Simulation summary

crystal & symmetry & case & functional & remark & result & measured \\
\hline
cubic antiperovskite IK$_{3}$O & - & under an applied pressure of 4 GPa & r2SCAN & - & volume 26.0 Å³ per atom & IK3O (Pm-3m) at ambient pressure: volume = 29.49 Å³/atom (diffraction) \\
wurtzite gallium(III) nitride & #186 & (0001) plane strained biaxially by -3%, remaining dimensions unchanged & GFN1-xTB (tight binding) & - & energy relative to the unstrained cell 18.72 meV/atom; mean in-plane stress, positive in tension -8.247 GPa & - \\
barium disilicide & #166 & - & r2SCAN & doubtful & Drude plasma energy (in the basal plane) 1.909 eV & - \\
Hg$_{2}$STe & #115 & - & SCAN & - & volume 29.9 Å³ per atom & - \\
calcite-type cadmium carbonate & - & -0.75% [0001] uniaxial strain & HSE06 & - & calculated band gap 4.79 eV & - \\
cubic strontium chloride & - & - & PBEsol & - & Poisson's ratio (Hill average) 0.327; longitudinal speed of sound in a polycrystal 4.274 km/s; transverse speed of sound in a polycrystal 2.167 km/s; elastic Debye temperature 239.3 K & Poisson's ratio = 0.313 (fluorite, single crystal, 300 K, isotropic Hill average from single-crystal elastic constants, ultrasonic pulse), longitudinal speed of sound = 4.284 km/s (fluorite, single crystal, 298 K, isotropic Hill average from single-crystal elastic constants, Brillouin scattering), transverse speed of sound = 2.116 km/s (fluorite), Debye temperature = 235.7 K (fluorite, single crystal, 300 K, from elastic constants, isotropic Hill average from single-crystal elastic constants, ultrasonic pulse) \\
3R-calcium disilicide & #166 & - & vdW-DF-C09 & - & energy of formation -0.47 eV per atom & CaSi2 (C12, R-3m): formation enthalpy = -151 kJ/mol (298 K) \\
Al$_{2}$NiRh & #123 & - & r2SCAN & - & volume 12.6 Å³ per atom & - \\
GaInAs2 & R-3m & - & PBEsol & - & volume 20.6 Å³ per atom & - \\
scandium phosphide & #225 & keeping the ScAs lattice & PBEsol & - & density of states within about 0.2 eV of the Fermi level 0.131 states/eV per atom & - \\
wurtzite indium(III) nitride & - & under biaxial strain of +3% in the (0001) plane & revPBE+D3(BJ) & - & energy relative to the unstrained cell 19.29 meV/atom; mean in-plane stress, positive in tension 6.419 GPa & - \\
NTiW & #109 & - & PBEsol & - & bulk modulus 270 GPa & - \\